How well do first-principles methods describe TbZn (Pm-3m)?

Volume. Calculations give 21.73 Å³/atom with PBEsol, 23 Å³/atom with PBE and 22.58 Å³/atom with r²SCAN. Experiment gives 22.58 Å³/atom (diffraction) and 22.67 Å³/atom (diffraction).